{"formula": "orthorhombic CHfNTi", "sg": "No. 25", "xc": "PBEsol", "lowest zone-center optical phonon frequency (negative if imaginary) [cm-1]": -57.12}
{"formula": "trigonal cesium palladium fluoride Cs2PdF6", "sg": "No. 164", "case": "pressure: 10 GPa", "experimental value": "Cs2PdF6 (Fm-3m) at ambient pressure: volume 20.25 Å³/atom (diffraction)", "xc": "PBEsol", "volume [Å³/atom]": 14.7}
{"formula": "Ba2SrWO6", "sg": "Fm-3m", "xc": "SCAN+rVV10", "calculated energy gap [eV]": 3.23}
{"formula": "bcc niobium", "case": "+1.5% strain along [001], no Poisson relaxation", "xc": "HSE06", "density of states within about 0.2 eV of the Fermi energy [states/eV per atom]": 1.264, "average Fermi velocity [10⁵ m/s]": 6.632}
{"formula": "AgMg5", "sg": "P-62m", "xc": "HSE06", "enthalpy of formation [eV atom⁻¹]": -0.07}
{"formula": "rhombohedral manganese platinum oxide MnPtO3", "sg": "No. 148", "xc": "PBEsol+SOC", "magnetization M [μ_B/atom]": 0.00}
{"formula": "trigonal H2Lu2SSe", "sg": "No. 164", "xc": "r2SCAN", "electron effective mass [m_0]": 0.29}
{"formula": "Au2ZnGeSe4", "sg": "I-4", "xc": "r2SCAN", "volume [Å³/atom]": 24.5}
{"formula": "RuAl5", "sg": "I4/mcm", "xc": "HSE06", "calculated energy gap [eV]": 0.00}
{"formula": "tetragonal cobalt nickel gallium germanide CoNiGa2Ge2", "sg": "No. 115", "xc": "HSE06", "calculated energy gap [eV]": 0.00}
{"formula": "tetragonal strontium hafnium zirconium oxide Sr2HfZrO6", "sg": "No. 87", "xc": "r2SCAN", "average high-frequency dielectric constant": 4.165, "static refractive index n(0) averaged over directions": 2.041, "extraordinary minus ordinary refractive index": 0.026}
{"formula": "antiferroelectric potassium cyanide", "case": "+6.75% shear deformation between [001] and [100]", "xc": "PBEsol", "E(ε) − E(0) [meV atom⁻¹]": 2.160, "σ_shear [GPa]": 0.494}
{"formula": "Al", "sg": "Fm-3m", "case": "-1.2% uniaxial strain along [111]", "experimental value": "unstrained Al (Fm-3m): band gap 0 eV (a metal, no gap)", "xc": "HSE06", "calculated energy gap [eV]": 0.00}
{"formula": "hexagonal AsClTe", "sg": "No. 186", "xc": "PET-MAD-S 1.6+D3(BJ) (machine-learned potential)", "remark": "without LO-TO splitting", "maximum zone-center phonon frequency (no LO-TO splitting) [cm-1]": 271}
{"formula": "hexagonal Sr2PdGa3 intermetallic", "sg": "No. 187", "xc": "HSE06", "calculated energy gap [eV]": 0.00}
{"formula": "cubic tantalum antimonide Ta3Sb", "sg": "No. 221", "xc": "HISS", "remark": "doubtful", "density of states within about 0.2 eV of the Fermi energy [states/eV per atom]": 0.167, "average Fermi velocity [10⁵ m/s]": 4.838}
{"formula": "monoclinic CdCu2PbSTe3", "sg": "No. 8", "xc": "HSE06", "remark": "doubtful", "calculated energy gap [eV]": 0.22}
{"formula": "trigonal scandium iron sulfide Sc5FeS6", "sg": "No. 162", "xc": "PBEsol", "remark": "not the ground state", "shear sound speed (polycrystalline) [km s⁻¹]": 3.906, "Debye characteristic temperature from elastic data [K]": 505.3}
{"formula": "tetragonal AlP (aluminum phosphide)", "sg": "No. 136", "xc": "HISS", "remark": "doubtful: it includes the strain energy of another functional's geometry", "ΔE relative to the ZB phase [meV atom⁻¹]": 78.65}
{"formula": "orthorhombic calcium oxide CaO3", "sg": "No. 41", "xc": "PBEsol", "K_0 [GPa]": 79}
{"formula": "orthorhombic Mn2SnO4 (manganese orthostannate)", "sg": "No. 65", "xc": "AM05", "remark": "doubtful", "orientationally averaged effective hole mass (harmonic average) [m_0]": 1.007}
{"formula": "orthorhombic Au6LiAg intermetallic", "sg": "No. 65", "case": "uniaxial [010] strain of +0.75%", "xc": "r2SCAN", "unit-cell edge length a [Å]": 5.704, "lattice constant b [Å]": 8.323, "lattice parameter c [Å]": 5.732, "ρ [g/cm³]": 15.82, "⟨d_NN⟩ [Å]": 2.837, "shortest bond length from Ag to its first coordination sphere [Å]": 2.852}
{"formula": "h-BN", "sg": "P63/mmc", "case": "-0.75% uniaxial strain along [1-100]", "experimental value": "unstrained BN (hexagonal, P63/mmc): band gap 6.4 eV (approximate)", "xc": "RS-DDH", "calculated energy gap [eV]": 6.31}
{"formula": "monoclinic aluminum indium vanadium oxide AlInV2O8", "sg": "No. 12", "xc": "PBEsol", "mean phonon thermal conductivity κ_ph at a temperature of 300 K [W/mK]": 10.64, "average lattice thermal conductivity of the isotopically pure crystal at 300 K [W/mK]": 10.65}
{"formula": "cubic chromium silver sulfide CrAg3S4", "sg": "No. 215", "xc": "r2SCAN", "enthalpy of formation [eV atom⁻¹]": -0.27}
{"formula": "orthorhombic In2S2Se", "sg": "No. 44", "xc": "HSE06", "calculated minimum direct energy gap [eV]": 1.294}
{"formula": "tetragonal gadolinium iron silicide GdFe2Si2", "sg": "No. 139", "xc": "r2SCAN", "remark": "doubtful; without LO-TO splitting", "maximum zone-center phonon frequency (no LO-TO splitting) [cm-1]": 403}
{"formula": "trigonal AsGaInP", "sg": "No. 156", "xc": "r2SCAN", "lowest zone-center optical phonon frequency (negative if imaginary) [cm-1]": 56.89}
{"formula": "tetragonal strontium calcium antimonide SrCaSb", "sg": "No. 139", "case": "pressure: 2 GPa", "xc": "BEEF-vdW", "lowest zone-center optical phonon frequency (negative if imaginary) [cm-1]": 64.04}
{"formula": "orthorhombic AsGa5N4", "sg": "No. 44", "xc": "optB88-vdW", "density of states within about 0.2 eV of the Fermi energy [states/eV per atom]": 0.062}
{"formula": "orthorhombic sodium lead iodide Na2PbI4", "sg": "No. 65", "case": "(001) plane strained biaxially by +2.4%", "xc": "PBEsol", "lowest zone-center optical phonon frequency (negative if imaginary) [cm-1]": 30.57, "average high-frequency dielectric constant": 4.257, "static refractive index n(0) averaged over directions": 2.063}
{"formula": "monoclinic Cl2PtS2", "sg": "No. 12", "xc": "vdW-DF-cx", "enthalpy of formation [eV atom⁻¹]": -0.62}